DFT results

Task: estimate the r2SCAN+rVV10 result for Heusler ScCu2Al.
Answer: V/N 14.5 Å^3/atom

Task: estimate the DFT-r2SCAN result for ZnTiV2O8 in C2/m.
Answer: formation energy per atom -2.57 eV per atom

Task: estimate the HSE06, with the vacuum from r2SCAN+rVV10 result for the (001) surface of Nb2WO6(SeO4)2 in C2.
Answer: HSE06-calculated ionization energy (IE) 9.59 eV and HSE06 electron affinity of the most stable surface 5.29 eV

Task: estimate the DFT-r2SCAN result for EuNbF6 in P-1.
Answer: calculated band gap 0.07 eV

Task: estimate the DFT-HSE06 result for tetragonal MgAu2S2 in P41212.
Answer: calculated smallest valence-to-conduction band separation at the same k-point 2.74 eV

Task: estimate the r2SCAN+rVV10 result for the (0001) surface of chloromagnesite (magnesium chloride).
Answer: specific surface energy 0.06 J m-2

Task: estimate the DFT-PBEsol result for Si(111) with coverages θ_I = 2/3 and θ_H = 1/3 at strain ε = +1% (remark: counted from the hydrogen-terminated face).
Answer: Δ(surface stress) -0.417 N/m

Q: What does the learned potential PET-MAD (on structures that it relaxed and DFT didn't) give for rhombohedral lanthanum oxyfluoride in R-3m (ion: F, by: vacancy)?
A: The MLIP energy barrier for fluorine migration via the vacancy mechanism is 0.35 eV and the 3D percolation barrier for fluorine vacancy hopping, computed with a machine-learning force field (MLFF) is 1.43 eV.

Q: What does DFT-HSE06 give for tetragonal zinc sulfide (ZnS) in P4/nmm?
A: The calculated band gap is 2.94 eV.
Experiment gives ZnS (β, zincblende, F-43m) a band gap of 3.84 eV.

Q: What does DFT-PBEsol give for hexagonal LaGaAl in P-6m2?
A: The formation energy per atom is -0.59 eV per atom.

Task: estimate the r2SCAN+rVV10 result for YCI in C2/m.
Answer: area-normalized exfoliation energy 15.0 meV Å⁻²

Task: estimate the r2SCAN+rVV10 result for rhombohedral LiMgCl3 in R-3.
Answer: formation energy per atom -2.18 eV per atom

Task: estimate the r2SCAN+rVV10 result for hexagonal actinium nitride (AcN) in P63mc.
Answer: calculated band gap 0.24 eV

Q: What does DFT-r2SCAN give for monoclinic Li2Mg3F8 in C2/m?
A: The calculated band gap is 8.07 eV.

Task: estimate the DFT-r2SCAN result for the F–Si6–CH₃ slab at a strain of +1.5% and a sheet hole concentration of 17×10¹² cm⁻².
Answer: Stark shift of the band gap -58 meV

Q: What does DFT-r2SCAN give for rhombohedral RbAuF6 in R-3?
A: The optical dielectric constant calculated with r2SCAN is 2.45.

Task: estimate the DFT-PBE result for cubic Li2IrGa in F-43m.
Answer: V/N 13.4 Å^3/atom
Experimentally, Li2IrGa (Fm-3m) has a volume of 13.77 Å³/atom (diffraction).

Q: What does r2SCAN+rVV10 give for monoclinic Be3ZnPo2Te2 in Pm?
A: The V/N is 25.0 Å^3/atom.

Q: What does DFT-r2SCAN give for orthorhombic magnesium fluoride (MgF2) in Pnma?
A: The calculated smallest valence-to-conduction band separation at the same k-point is 7.89 eV.
Experiment gives MgF2 (P42/mnm) an optical gap of 11.8 eV (single crystal, approximate one-photon absorption edge).

Task: estimate the r2SCAN+rVV10 result for cubic Sc3SnB in Pm-3m.
Answer: V/N 19.9 Å^3/atom
As measured, it has a volume of 19.10 Å³/atom (diffraction).

Task: estimate the r2SCAN+rVV10 result for CsPdTe in C2/m.
Answer: density ρ 5.80 g/cc and cohesive energy per atom 3.26 eV per atom

Q: What does r2SCAN+rVV10 give for MAX-phase Zr2GaC?
A: The density ρ is 6.50 g/cc, the E_hull (compound itself excluded from the hull) is 43 meV per atom, the cohesive energy per atom is 6.52 eV per atom and the DOS at EF is 0.30 per eV per atom.

Task: estimate the DFT-PBE result for hexagonal BaY2Au3Si3 in P-6m2.
Answer: V/N 22.9 Å^3/atom

Task: estimate the DFT-HSE06 result for triclinic As4XeKrO6 in P1.
Answer: calculated band gap 5.59 eV